DFT results

Crystal, Space group, Case, Method, Calculated electronic band gap [eV], measured
CdI2-type TiTe2, -, cell parameters taken from TaTe2, HSE06+D3(BJ), 0.00, "unstrained TiTe2 (P-3m1): band gap = 0 eV (metallic, no gap)"
SrTiF5, C2/c, at 4.5 GPa, r²SCAN, 1.08, -